How well do first-principles methods describe PbSe2 (I4/mcm)?

Lattice constant c
- expt.: 7.703 Å (powder X-ray diffraction)
- calculated, DFT (PBEsol): 7.738 Å
- calculated, r2SCAN meta-GGA: 7.804 Å

Lattice constant a
- expt.: 6.427 Å (powder X-ray diffraction)
- calculated, r2SCAN meta-GGA: 6.477 Å
- calculated, DFT (PBEsol): 6.373 Å